Ga2SnSe3 [P6_3mc] by r2SCAN+rVV10 with independent particles and HSE06's gap, where absorption reaches 1 per μm (remark: by direct transitions alone, 0.43 eV above the indirect gap) => threshold energy hν for an absorption coefficient of 1 per micron 1.84 eV
Gd2O3 [C2/m] by r2SCAN, with HSE06's ε∞ => highest zone-centre phonon wavenumber with the longitudinal-optical (LO) correction 620 1/cm
PbC2N2H7I2Br [P1] by optB86b-vdW => net magnetic moment μ 0.0 μB per atom
CuMoO4 [Cm] by r2SCAN => average volume per atom 15 A^3/atom [lab value: CuMoO4 (P-1): volume = 11.13 Å³/atom (diffraction)]